{"formula": "AuCu3-type ScPd3", "expt.": "volume 15.79 Å³/atom (diffraction)", "xc": "SevenNet-0 (machine-learned potential)", "atomic volume [Å^3/atom]": 16}
{"formula": "Ni3Au", "sg": "Fm-3m", "xc": "GGA-PBEsol", "atomic volume [Å^3/atom]": 12}
{"formula": "CuBiBr2I2", "sg": "P2/m", "xc": "PBE+D3(BJ)", "atomic volume [Å^3/atom]": 32}
{"formula": "Ag2Sb8O21", "sg": "C2/m", "xc": "SevenNet-l3i5 (machine-learned potential)", "atomic volume [Å^3/atom]": 12}
{"formula": "Si5Ge3Sn2", "sg": "R3m", "case": "+2.4% uniaxial strain along [0001]", "xc": "GFN1-xTB (tight binding)", "atomic volume [Å^3/atom]": 25}
{"formula": "CsBMo2O8", "sg": "P-3m1", "xc": "SevenNet-l3i5 (machine-learned potential)", "atomic volume [Å^3/atom]": 18}
{"formula": "ZrTa4C5", "sg": "R-3m", "case": "-1.5% biaxial strain in the (0001) plane", "xc": "PET-OMAD-S (machine-learned potential)", "atomic volume [Å^3/atom]": 11}
{"formula": "InGaSeTe", "sg": "Fmmm", "case": "+0.75% uniaxial strain along [010]", "xc": "GGA-PBEsol", "atomic volume [Å^3/atom]": 27}